When MoSn16Ge8Si7 (P-4) is calculated with HSE, the calculated bandgap is 0.66 eV. We ran HSE on β-InSe and found that its calculated bandgap is 1.09 eV. In the lab, InSe (P63/mmc) shows a band gap of 1.34 eV (as the energy of the lowest free exciton, at 17 K, by optical absorption, on a single crystal).